Relaxed structures from a DFT study of interstitial C in ZnS (F-43m)

They can include metastable forms and reference structures, such as a clean host or a free molecule. Learned potentials proposed many of the starting structures, and made any amorphous part.

A periodic cell (CS27Zn27, charge -1, net moment 1 μB), relaxed in HSE06:
55
Lattice="-8.0852 0 8.0852 0 8.0852 8.0852 -8.0852 8.0852 0" pbc="T T T"
Zn -0.276 0.425 0.28
Zn -2.82 0.054 2.821
S -4.015 4.028 4.017
S -6.711 6.717 3.983
S -9.425 9.445 4.051
Zn -8.032 2.707 5.329
Zn -5.346 5.404 5.347
Zn -8.051 8.074 5.341
Zn -10.782 10.775 5.418
S -6.698 4.049 6.698
S -9.399 6.71 6.681
S -3.98 6.718 6.713
S -12.144 9.377 6.696
S -6.683 9.403 6.685
S -9.366 12.095 6.671
S -7.622 14.669 7.624
Zn -5.329 2.71 8.031
Zn -10.78 8.054 8.04
Zn -8.046 10.771 8.047
Zn -10.639 13.499 8.045
Zn -10.793 2.723 8.097
Zn -8.051 5.393 8.05
Zn -5.342 8.073 8.052
S -12.134 6.642 9.318
S -9.409 4.048 9.41
S -6.681 6.709 9.401
S -9.375 9.362 9.38
S -4.048 9.444 9.426
S -12.029 12.105 9.358
S -6.665 12.092 9.37
S -14.751 9.533 9.479
S -9.603 14.886 9.605
Zn -8.043 13.497 10.638
Zn -13.437 8.015 10.678
Zn -10.714 10.74 10.714
Zn -13.374 13.446 10.713
Zn -8.096 2.721 10.79
Zn -10.761 5.419 10.761
Zn -8.038 8.054 10.784
Zn -5.415 10.772 10.785
S -12.029 9.318 12.033
S -14.684 12.013 12.009
S -9.356 12.105 12.032
S -9.314 6.638 12.137
S -6.691 9.374 12.152
S -12.15 14.787 12.151
Zn -10.676 8.014 13.437
Zn -13.376 10.674 13.376
Zn -15.853 13.383 13.44
Zn -10.713 13.447 13.373
Zn -13.603 15.967 13.611
C -14.51 14.485 14.506
S -12.011 12.018 14.686
S -9.479 9.532 14.756
Zn -13.442 13.387 15.856

A periodic cell (CS27Zn27, charge -2), relaxed in HSE06:
55
Lattice="-8.0852 0 8.0852 0 8.0852 8.0852 -8.0852 8.0852 0" pbc="T T T"
Zn -2.697 2.702 0.006
Zn -0.371 0.389 0.36
Zn -0.007 2.705 2.696
Zn -2.965 0.107 2.964
S -6.688 6.723 3.937
S -4.013 4.011 4.019
S -9.438 9.451 4.066
Zn -5.336 5.415 5.329
Zn -8.045 8.051 5.308
Zn -10.808 10.752 5.445
S -9.347 12.038 6.63
S -6.688 4.059 6.686
S -9.398 6.705 6.667
S -3.946 6.722 6.689
S -12.179 9.351 6.707
S -6.656 9.368 6.652
S -7.815 14.583 7.839
Zn -8.045 5.395 8.042
Zn -10.779 8.053 8.039
Zn -5.315 8.055 8.043
Zn -13.388 10.824 8.047
Zn -8.014 10.754 8.015
Zn -10.423 13.619 7.968
S -12.114 6.631 9.322
S -6.603 12.018 9.341
S -11.973 12.158 9.308
S -9.405 4.042 9.405
S -6.668 6.704 9.399
S -9.358 9.359 9.366
S -4.064 9.448 9.436
S -14.761 9.531 9.443
S -9.773 14.948 9.766
Zn -7.934 13.641 10.364
Zn -13.419 8.04 10.648
Zn -10.683 10.79 10.687
Zn -13.334 13.43 10.699
Zn -10.761 5.415 10.766
Zn -8.035 8.052 10.787
Zn -5.436 10.743 10.819
S -11.998 9.343 12
S -14.672 11.999 11.982
S -9.296 12.166 11.954
S -9.317 6.63 12.124
S -6.7 9.346 12.19
S -12.255 14.781 12.26
Zn -10.688 13.427 13.321
Zn -10.653 8.037 13.42
Zn -13.358 10.673 13.357
Zn -8.051 10.83 13.377
Zn -15.797 13.423 13.424
Zn -13.765 15.882 13.78
S -11.969 11.995 14.662
C -14.657 14.413 14.676
S -9.444 9.533 14.754
Zn -13.403 13.411 15.8

A periodic cell (CS27Zn27), relaxed in HSE06 with forces of up to 0.15 eV/Å left:
55
Lattice="-8.0852 0 8.0852 0 8.0852 8.0852 -8.0852 8.0852 0" pbc="T T T"
Zn -0.307 2.555 2.668
Zn -2.695 5.393 2.707
Zn -5.156 7.943 2.821
S -4.074 4.053 4.032
S -6.744 6.767 4.012
S -9.578 9.342 4.127
Zn -5.455 10.781 5.332
Zn -8.073 2.68 5.394
Zn -2.708 2.737 5.375
Zn -5.404 5.43 5.372
Zn -8.111 8.084 5.404
S -12.066 9.355 6.64
S -6.706 4.041 6.728
S -9.431 6.686 6.733
S -4.039 6.746 6.73
S -6.754 9.416 6.731
S -9.433 12.135 6.728
Zn -5.063 2.857 7.826
Zn -5.436 13.461 8.042
Zn -8.084 5.367 8.101
Zn -2.632 5.459 8.058
Zn -10.758 8.069 8.074
Zn -5.407 8.078 8.08
Zn -8.098 10.78 8.069
Zn -2.743 10.781 8.051
Zn -16.131 8.163 8.188
S -9.512 4.064 9.401
S -12.111 6.677 9.384
S -6.745 6.713 9.43
S -9.434 9.42 9.421
S -4.064 9.415 9.425
S -6.753 12.118 9.424
S -12.021 12.208 9.423
S -9.438 14.837 9.446
C -15.472 9.426 9.54
S -13.92 9.954 9.801
Zn -2.774 8.025 10.784
Zn -8.093 8.072 10.768
Zn -10.742 10.797 10.782
Zn -5.403 10.775 10.766
Zn -13.548 13.382 10.774
Zn -8.098 13.481 10.757
S -9.422 6.724 12.134
S -6.747 9.417 12.114
S -14.943 12.038 12.064
S -9.402 12.132 12.146
S -12.198 14.747 12.118
S -12.033 9.439 12.204
Zn -5.435 8.04 13.449
Zn -10.709 8.075 13.524
Zn -16.14 13.453 13.457
Zn -10.808 13.46 13.468
S -9.413 9.446 14.846
S -12.18 12.104 14.787
S -14.873 14.847 14.848

A periodic cell (CS27Zn27, charge +4), relaxed in DD-RSH-CAM with forces of up to 0.13 eV/Å left:
55
Lattice="-8.0852 0 8.0852 0 8.0852 8.0852 -8.0852 8.0852 0" pbc="T T T"
Zn -0.051 0.046 0.054
Zn -2.462 2.473 0.186
Zn -5.544 5.55 0.164
Zn -2.457 0.205 2.46
Zn -0.188 2.474 2.462
Zn -5.369 2.721 2.718
Zn -8.013 5.36 2.677
Zn -2.724 5.374 2.725
Zn -5.362 8.015 2.68
S -4.031 4.026 4.034
S -6.707 6.702 4.021
S -9.404 9.418 4.082
Zn -8.01 2.667 5.36
Zn -2.716 2.721 5.372
Zn -10.334 5.402 5.394
Zn -5.368 5.37 5.371
Zn -8.022 8.018 5.364
Zn -2.677 8.013 5.362
Zn -5.406 10.337 5.406
Zn -5.548 0.154 5.549
Zn -0.161 5.549 5.546
S -6.702 4.008 6.705
S -4.015 6.7 6.71
S -12.072 9.4 6.704
S -9.403 12.074 6.709
S -9.366 6.797 6.81
S -6.803 9.355 6.81
Zn -5.359 2.667 8.011
Zn -8.014 5.358 8.015
Zn -2.672 5.358 8.015
Zn -5.358 8.016 8.024
Zn -10.783 8.114 8.117
Zn -8.11 10.784 8.114
S -9.417 4.087 9.416
S -12.077 6.706 9.415
S -6.807 6.797 9.367
S -14.759 9.429 9.441
S -9.434 9.432 9.434
S -4.078 9.418 9.408
S -12.066 12.057 9.356
S -6.705 12.077 9.409
S -9.437 14.755 9.441
Zn -5.394 5.399 10.336
Zn -8.115 8.115 10.781
Zn -10.764 10.76 10.765
S -9.409 6.706 12.077
S -12.071 9.357 12.075
S -6.702 9.4 12.074
S -9.355 12.058 12.07
S -12.345 14.417 12.348
S -14.437 12.339 12.359
C -13.069 13.058 13.072
S -12.359 12.343 14.441
S -9.436 9.427 14.762
S -14.89 14.881 14.893

A periodic cell (CS27Zn27, charge +3, net moment 1 μB), relaxed in DD-RSH-CAM:
55
Lattice="-8.0852 0 8.0852 0 8.0852 8.0852 -8.0852 8.0852 0" pbc="T T T"
Zn -0.027 0.024 0.03
Zn -5.478 5.479 0.07
Zn -2.487 2.497 0.164
Zn -2.475 0.184 2.476
Zn -0.165 2.496 2.485
Zn -5.389 2.72 2.723
Zn -8.018 5.356 2.678
Zn -2.723 5.398 2.725
Zn -5.366 8.019 2.682
S -4.028 4.027 4.032
S -6.717 6.706 4.03
S -9.407 9.417 4.078
Zn -8.014 2.666 5.362
Zn -2.719 2.719 5.39
Zn -10.409 5.391 5.386
Zn -5.373 5.368 5.375
Zn -8.027 8.026 5.381
Zn -2.678 8.018 5.367
Zn -5.393 10.419 5.396
Zn -5.468 0.059 5.469
Zn -0.067 5.477 5.477
S -6.714 4.013 6.718
S -4.024 6.705 6.72
S -12.089 9.396 6.704
S -9.404 12.088 6.706
S -9.386 6.781 6.793
S -6.786 9.38 6.793
Zn -5.359 2.665 8.016
Zn -8.024 5.373 8.025
Zn -2.673 5.355 8.021
Zn -5.375 8.025 8.029
Zn -10.786 8.11 8.114
Zn -8.11 10.787 8.113
S -9.418 4.082 9.419
S -12.097 6.707 9.411
S -6.79 6.782 9.387
S -14.773 9.428 9.439
S -9.435 9.432 9.438
S -4.076 9.419 9.41
S -12.076 12.063 9.364
S -6.704 12.088 9.409
S -9.434 14.765 9.439
Zn -5.386 5.39 10.409
Zn -8.112 8.111 10.787
Zn -10.771 10.764 10.772
S -9.407 6.707 12.099
S -12.079 9.36 12.083
S -6.703 9.397 12.092
S -9.362 12.062 12.079
S -12.341 14.476 12.344
S -14.489 12.351 12.363
C -13.056 13.057 13.056
S -12.363 12.356 14.492
S -9.435 9.428 14.776
S -14.875 14.876 14.876

A periodic cell (CS27Zn27, charge +2), relaxed in DD-RSH-CAM with forces of up to 0.17 eV/Å left:
55
Lattice="-8.0852 0 8.0852 0 8.0852 8.0852 -8.0852 8.0852 0" pbc="T T T"
Zn -5.575 5.581 0.012
Zn -2.591 0.176 2.621
Zn -5.386 7.93 2.559
Zn -5.382 2.756 2.672
Zn -2.68 5.359 2.681
S -4.014 4.042 4.025
S -6.719 6.697 4.015
S -9.336 9.501 4.076
Zn -10.714 5.572 5.165
Zn -5.37 9.722 5.327
Zn -5.372 0.157 5.364
Zn -2.662 2.743 5.386
Zn -8.065 2.755 5.356
Zn -5.36 5.377 5.375
Zn -8.168 7.938 5.351
Zn -2.567 7.948 5.403
Zn -0.062 5.617 5.586
S -6.708 4.039 6.722
S -3.999 6.699 6.737
S -12.079 9.488 6.74
S -9.364 12.141 6.735
S -9.482 6.651 6.752
S -6.859 9.137 6.863
Zn -10.71 2.661 8.115
Zn -5.35 2.738 8.075
Zn -8.056 5.355 8.055
Zn -10.766 8.107 8.053
Zn -8.055 10.766 8.063
Zn -10.721 13.467 8.099
Zn -8.126 0.182 8.155
Zn -5.334 7.958 8.159
S -12.068 6.645 9.332
S -9.374 4.01 9.449
S -9.407 9.427 9.394
S -4.063 9.494 9.368
S -6.726 12.144 9.37
S -9.409 14.872 9.419
S -6.756 6.679 9.461
S -14.748 9.503 9.491
S -12.085 12.137 9.456
Zn -5.155 5.609 10.669
Zn -10.745 10.759 10.749
Zn -8.086 13.471 10.734
Zn -8.057 8.125 10.758
Zn -16.056 10.833 10.855
S -11.928 9.111 11.935
S -9.348 6.678 12.061
S -6.744 9.499 12.079
S -9.452 12.137 12.09
S -12.065 15.054 12.064
S -14.6 12.435 12.324
C -13.512 11.677 13.374
S -12.439 12.372 14.479
S -9.458 9.496 14.759
S -14.851 15.072 14.847

A periodic cell (CS27Zn27, charge +1, net moment 1 μB), relaxed in DD-RSH-CAM with forces of up to 0.10 eV/Å left:
55
Lattice="-8.0852 0 8.0852 0 8.0852 8.0852 -8.0852 8.0852 0" pbc="T T T"
Zn -0.22 2.685 2.717
Zn -2.666 5.358 2.701
Zn -5.067 7.775 2.995
S -4.052 4.044 4.04
S -6.78 6.733 4.041
S -9.499 9.36 4.063
Zn -2.673 2.704 5.355
Zn -5.41 5.402 5.367
Zn -8.108 8.092 5.422
Zn -2.628 8.055 5.437
Zn -5.447 10.777 5.37
S -6.771 4.064 6.709
S -9.451 6.718 6.733
S -4.051 6.727 6.719
S -12.088 9.395 6.683
S -6.747 9.417 6.737
S -9.426 12.118 6.722
Zn -5.035 3.033 7.724
Zn -2.638 5.437 8.044
Zn -8.098 5.415 8.096
Zn -10.757 8.089 8.089
Zn -5.394 8.08 8.079
Zn -0.121 8.078 8.11
Zn -8.089 10.776 8.077
Zn -2.769 10.791 8.052
Zn -5.438 13.469 8.074
S -9.477 4.043 9.375
S -12.093 6.682 9.403
S -6.742 6.733 9.424
S -9.43 9.427 9.43
S -4.058 9.422 9.427
S -6.747 12.113 9.433
S -12.046 12.194 9.437
C -15.466 9.386 9.467
S -9.468 14.803 9.477
S -13.948 9.744 9.684
Zn -5.447 5.359 10.772
Zn -2.781 8.044 10.793
Zn -8.088 8.078 10.773
Zn -10.736 10.784 10.78
Zn -5.391 10.776 10.771
Zn -8.101 13.442 10.762
S -9.421 6.719 12.124
S -6.743 9.428 12.112
S -14.896 12.068 12.077
S -9.44 12.136 12.145
S -12.2 14.779 12.137
S -12.051 9.441 12.201
Zn -8.089 10.764 13.441
Zn -5.439 8.075 13.47
Zn -16.145 13.473 13.477
Zn -10.817 13.474 13.474
S -9.441 9.474 14.825
S -12.191 12.13 14.793
S -14.864 14.863 14.868

A periodic cell (CS27Zn27, net moment 2 μB), relaxed in DD-RSH-CAM with forces of up to 0.28 eV/Å left:
55
Lattice="-8.0852 0 8.0852 0 8.0852 8.0852 -8.0852 8.0852 0" pbc="T T T"
Zn -5.381 2.703 2.699
Zn -0.176 2.666 2.689
Zn -2.64 5.356 2.733
Zn -5.136 7.907 2.851
S -6.74 6.751 4.023
S -4.049 4.055 4.056
S -9.496 9.387 4.087
Zn -8.075 2.692 5.385
Zn -2.65 2.735 5.365
Zn -5.414 5.405 5.382
Zn -13.508 8.093 5.438
Zn -8.081 8.104 5.39
Zn -2.682 8.072 5.408
Zn -5.437 10.793 5.373
S -6.735 4.043 6.739
S -9.404 6.714 6.713
S -4.054 6.73 6.733
S -12.011 9.41 6.659
S -6.743 9.434 6.749
S -9.411 12.148 6.74
Zn -5.126 2.879 7.883
Zn -13.506 5.431 8.088
Zn -8.08 5.397 8.098
Zn -2.685 5.407 8.071
Zn -10.732 8.065 8.076
Zn -5.388 8.095 8.088
Zn -0.208 8.122 8.133
Zn -8.088 10.791 8.093
S -14.023 9.231 9.199
S -9.472 4.071 9.393
S -12.017 6.642 9.421
S -6.737 6.743 9.433
S -9.427 9.43 9.442
S -4.045 9.436 9.433
S -6.732 12.127 9.438
C -15.633 9.429 9.498
S -12.079 12.18 9.464
S -9.5 14.78 9.484
Zn -5.433 5.379 10.793
Zn -8.081 8.088 10.791
Zn -2.755 8.067 10.815
Zn -10.752 10.793 10.791
Zn -8.084 13.472 10.771
S -6.728 9.433 12.131
S -14.881 12.075 12.077
S -9.417 12.14 12.147
S -9.414 6.736 12.15
S -12.078 9.46 12.181
S -12.191 14.802 12.162
Zn -16.122 13.485 13.482
Zn -10.802 13.477 13.478
S -9.486 9.481 14.785
S -12.192 12.148 14.803
S -14.888 14.875 14.884
Zn -10.829 10.819 16.149

A periodic cell (CS27Zn27, charge -1, net moment 1 μB), relaxed in DD-RSH-CAM:
55
Lattice="-8.0852 0 8.0852 0 8.0852 8.0852 -8.0852 8.0852 0" pbc="T T T"
Zn -0.293 0.428 0.298
Zn -2.835 0.064 2.836
S -4.014 4.03 4.016
S -6.713 6.716 3.98
S -9.423 9.449 4.051
Zn -8.033 2.712 5.327
Zn -5.346 5.406 5.348
Zn -8.05 8.073 5.339
Zn -10.786 10.771 5.415
S -6.698 4.054 6.697
S -9.398 6.71 6.679
S -3.977 6.718 6.716
S -12.146 9.377 6.698
S -6.681 9.405 6.683
S -9.364 12.087 6.665
S -7.628 14.666 7.628
Zn -5.326 2.716 8.031
Zn -10.78 8.049 8.039
Zn -8.046 10.763 8.047
Zn -10.62 13.504 8.041
Zn -10.796 2.727 8.094
Zn -8.052 5.393 8.051
Zn -5.341 8.072 8.051
S -12.139 6.636 9.312
S -9.409 4.048 9.41
S -6.679 6.709 9.401
S -9.377 9.356 9.382
S -4.049 9.448 9.423
S -12.018 12.114 9.351
S -6.661 12.085 9.368
S -14.744 9.538 9.477
S -9.614 14.898 9.615
Zn -8.039 13.503 10.62
Zn -13.44 8.01 10.673
Zn -10.713 10.74 10.714
Zn -13.368 13.446 10.709
Zn -8.094 2.723 10.793
Zn -10.76 5.419 10.76
Zn -8.037 8.048 10.786
Zn -5.412 10.767 10.789
S -12.023 9.308 12.027
S -14.677 12.014 12.007
S -9.349 12.114 12.02
S -9.309 6.63 12.141
S -6.693 9.374 12.154
S -12.162 14.79 12.163
Zn -10.67 8.008 13.439
Zn -13.371 10.666 13.371
Zn -15.861 13.37 13.448
Zn -10.709 13.447 13.367
Zn -13.609 15.979 13.62
C -14.52 14.488 14.515
S -12.011 12.02 14.679
S -9.478 9.536 14.751
Zn -13.451 13.377 15.866

A periodic cell (CS27Zn27, charge -2), relaxed in DD-RSH-CAM with forces of up to 0.12 eV/Å left:
55
Lattice="-8.0852 0 8.0852 0 8.0852 8.0852 -8.0852 8.0852 0" pbc="T T T"
Zn -0.396 0.385 0.385
Zn -2.989 0.118 2.989
S -6.691 6.72 3.93
S -4.012 4.015 4.018
S -9.435 9.455 4.067
Zn -5.335 5.42 5.329
Zn -8.044 8.047 5.303
Zn -10.817 10.747 5.443
S -6.652 9.364 6.649
S -9.344 12.028 6.617
S -6.687 4.065 6.687
S -9.4 6.706 6.664
S -3.939 6.717 6.692
S -12.185 9.345 6.705
S -7.83 14.571 7.852
Zn -8.047 5.396 8.044
Zn -10.78 8.048 8.039
Zn -5.309 8.05 8.043
Zn -8.009 10.748 8.011
Zn -13.383 10.83 8.046
Zn -10.395 13.625 7.963
Zn -10.786 2.705 8.088
S -12.119 6.625 9.32
S -6.591 12.008 9.339
S -11.952 12.176 9.287
S -9.404 4.042 9.403
S -6.665 6.704 9.398
S -9.356 9.357 9.364
S -14.759 9.535 9.437
S -4.065 9.453 9.434
S -9.794 14.954 9.789
Zn -7.93 13.645 10.341
Zn -13.42 8.04 10.643
Zn -10.678 10.798 10.68
Zn -13.32 13.435 10.693
Zn -8.09 2.708 10.785
Zn -10.759 5.412 10.764
Zn -8.033 8.046 10.788
Zn -5.434 10.737 10.828
S -9.276 12.182 11.931
S -11.989 9.342 11.991
S -14.661 12.004 11.976
S -9.315 6.625 12.129
S -6.7 9.34 12.198
S -12.278 14.784 12.283
Zn -10.68 13.431 13.307
Zn -10.648 8.036 13.423
Zn -13.355 10.668 13.354
Zn -8.049 10.837 13.372
Zn -15.812 13.411 13.434
Zn -13.789 15.89 13.803
S -11.962 11.999 14.65
C -14.676 14.405 14.695
S -9.437 9.537 14.751
Zn -13.412 13.398 15.814

A periodic cell (CS27Zn27), relaxed in DD-RSH-CAM with forces of up to 0.22 eV/Å left:
55
Lattice="-8.0852 0 8.0852 0 8.0852 8.0852 -8.0852 8.0852 0" pbc="T T T"
Zn -0.306 2.566 2.681
Zn -2.694 5.39 2.706
Zn -5.154 7.946 2.818
S -4.078 4.058 4.035
S -6.749 6.774 4.005
S -9.578 9.333 4.129
Zn -5.456 10.778 5.325
Zn -8.073 2.68 5.392
Zn -2.707 2.737 5.373
Zn -5.415 5.432 5.37
Zn -8.108 8.082 5.408
S -12.065 9.35 6.635
S -6.71 4.039 6.729
S -9.431 6.686 6.734
S -4.044 6.745 6.726
S -6.751 9.419 6.732
S -9.433 12.134 6.728
Zn -5.062 2.858 7.826
Zn -2.745 10.781 8.048
Zn -5.436 13.456 8.041
Zn -8.08 5.369 8.101
Zn -2.627 5.466 8.055
Zn -10.759 8.067 8.075
Zn -5.406 8.076 8.081
Zn -8.098 10.778 8.07
Zn -16.126 8.154 8.182
S -9.509 4.064 9.394
S -12.111 6.672 9.381
S -6.741 6.714 9.432
S -9.436 9.422 9.421
S -4.062 9.416 9.425
S -6.753 12.117 9.425
S -12.015 12.213 9.421
C -15.471 9.429 9.543
S -9.432 14.843 9.45
S -13.927 9.968 9.814
Zn -2.779 8.021 10.785
Zn -8.093 8.072 10.767
Zn -10.745 10.797 10.783
Zn -5.401 10.775 10.767
Zn -13.551 13.372 10.771
Zn -8.098 13.478 10.758
S -9.423 6.725 12.132
S -6.748 9.419 12.111
S -14.951 12.039 12.067
S -9.404 12.132 12.147
S -12.203 14.739 12.114
S -12.027 9.437 12.209
Zn -5.435 8.039 13.443
Zn -10.703 8.075 13.532
Zn -16.143 13.456 13.459
Zn -10.809 13.459 13.468
S -12.184 12.103 14.781
S -14.869 14.846 14.845
S -9.404 9.45 14.853

A periodic cell (CS27Zn27, net moment 2 μB), relaxed in HSE06 with forces of up to 0.15 eV/Å left:
55
Lattice="-8.0852 0 8.0852 0 8.0852 8.0852 -8.0852 8.0852 0" pbc="T T T"
Zn -0.231 2.645 2.664
Zn -5.386 2.697 2.689
Zn -2.677 5.378 2.709
Zn -5.129 7.932 2.876
S -4.049 4.042 4.043
S -6.732 6.752 4.026
S -9.516 9.377 4.086
Zn -8.073 2.689 5.388
Zn -2.685 2.713 5.378
Zn -5.404 5.404 5.376
Zn -2.646 8.049 5.419
Zn -8.091 8.099 5.392
S -6.726 4.043 6.733
S -9.425 6.719 6.724
S -4.041 6.723 6.727
S -12.073 9.409 6.687
S -6.738 9.423 6.733
S -9.413 12.125 6.719
Zn -5.125 2.898 7.901
Zn -8.084 5.397 8.09
Zn -2.657 5.41 8.05
Zn -10.754 8.085 8.08
Zn -5.387 8.084 8.08
Zn -0.169 8.1 8.118
Zn -8.087 10.78 8.079
Zn -5.425 13.499 8.083
S -9.495 4.074 9.383
S -12.072 6.684 9.413
S -6.732 6.725 9.428
S -9.425 9.425 9.436
S -4.047 9.424 9.424
S -6.741 12.118 9.43
C -15.638 9.373 9.455
S -12.026 12.199 9.458
S -9.492 14.774 9.465
S -14.021 9.622 9.59
Zn -8.079 8.08 10.779
Zn -2.752 8.053 10.796
Zn -10.734 10.798 10.803
Zn -13.51 13.436 10.782
Zn -8.081 13.484 10.765
S -9.41 6.714 12.129
S -6.734 9.428 12.121
S -14.896 12.049 12.057
S -12.188 14.789 12.145
S -12.025 9.454 12.221
S -9.403 12.147 12.15
Zn -13.512 10.788 13.444
Zn -5.424 8.085 13.496
Zn -16.119 13.466 13.466
Zn -10.801 13.479 13.477
S -9.468 9.466 14.784
S -12.184 12.14 14.801
S -14.875 14.865 14.87
Zn -10.825 10.799 16.136

A periodic cell (CS27Zn27, net moment 2 μB), relaxed in DD-RSH-CAM with forces of up to 0.20 eV/Å left:
55
Lattice="-8.0852 0 8.0852 0 8.0852 8.0852 -8.0852 8.0852 0" pbc="T T T"
Zn -0.219 2.65 2.669
Zn -2.677 5.379 2.711
Zn -5.128 7.938 2.875
S -4.055 4.045 4.037
S -6.727 6.753 4.02
S -9.514 9.382 4.088
Zn -8.073 2.685 5.39
Zn -2.687 2.718 5.375
Zn -5.407 5.4 5.374
Zn -2.646 8.044 5.42
Zn -8.089 8.091 5.384
Zn -5.428 10.783 5.359
S -6.727 4.046 6.739
S -9.425 6.726 6.728
S -4.048 6.725 6.731
S -12.07 9.406 6.685
S -6.741 9.418 6.732
S -9.411 12.124 6.723
Zn -5.125 2.894 7.9
Zn -2.657 5.409 8.046
Zn -8.085 5.396 8.089
Zn -10.762 8.077 8.083
Zn -5.383 8.086 8.083
Zn -0.173 8.095 8.109
Zn -8.08 10.779 8.079
Zn -5.43 13.491 8.072
S -9.493 4.076 9.388
S -12.084 6.677 9.413
S -6.729 6.725 9.426
C -15.632 9.369 9.446
S -9.424 9.426 9.428
S -4.039 9.427 9.432
S -6.744 12.129 9.437
S -12.023 12.201 9.456
S -9.492 14.774 9.461
S -14.024 9.658 9.624
Zn -8.08 8.076 10.771
Zn -10.735 10.789 10.796
Zn -5.391 10.776 10.77
Zn -13.504 13.434 10.777
Zn -8.09 13.48 10.769
Zn -10.831 16.133 10.797
S -9.403 6.716 12.133
S -6.74 9.426 12.122
S -14.888 12.056 12.059
S -12.189 14.797 12.148
S -12.021 9.459 12.229
S -9.409 12.139 12.155
Zn -5.428 8.081 13.496
Zn -16.118 13.459 13.466
Zn -10.797 13.481 13.473
S -9.473 9.466 14.781
S -12.177 12.142 14.797
S -14.883 14.868 14.871
Zn -10.823 10.797 16.134

A periodic cell (CS27Zn27, charge +1, atomic moments summing to 0.7 μB), relaxed in r2SCAN:
55
Lattice="-8.0852 0 8.0852 0 8.0852 8.0852 -8.0852 8.0852 0" pbc="T T T"
Zn -0.04 0.055 0.042
Zn -5.386 8.01 2.647
Zn -2.661 0.067 2.667
Zn -2.702 5.334 2.673
Zn -8.043 10.658 2.727
S -4.057 4.029 4.042
S -6.74 6.716 4.037
S -9.44 9.405 4.077
Zn -5.388 0.044 5.391
Zn -2.721 2.694 5.368
Zn -5.395 5.393 5.385
Zn -8.124 8.021 5.387
Zn -2.736 8.115 5.403
Zn -5.391 10.564 5.359
Zn -0.344 5.747 5.697
S -6.737 4.027 6.728
S -9.455 6.672 6.743
S -4.048 6.729 6.744
S -12.11 9.419 6.748
S -6.796 9.382 6.742
S -9.453 12.105 6.752
Zn -10.78 2.725 8.082
Zn -5.4 2.693 8.053
Zn -8.101 5.341 8.078
Zn -2.702 5.393 8.089
Zn -10.781 8.049 8.076
Zn -5.387 8.125 8.053
Zn -8.076 10.783 8.1
Zn -5.393 13.415 8.061
S -12.118 6.665 9.399
S -6.775 6.774 9.378
S -14.782 9.397 9.415
S -9.441 9.417 9.408
S -4.046 9.439 9.418
S -12.119 12.103 9.424
S -6.744 12.113 9.438
S -9.444 14.819 9.437
S -9.376 3.982 9.485
Zn -5.093 5.731 10.471
Zn -8.088 8.126 10.776
Zn -10.748 10.773 10.774
Zn -5.395 10.778 10.774
Zn -8.09 13.479 10.774
S -9.501 6.778 12.087
S -12.105 9.366 12.054
S -6.742 9.425 12.131
C -14.813 11.452 12.114
S -9.429 12.112 12.119
S -12.054 14.885 12.141
S -14.58 13.001 12.403
Zn -8.093 10.78 13.473
Zn -10.797 13.423 13.471
S -9.449 9.43 14.822
S -12.175 12.05 14.77
S -14.819 14.879 14.897
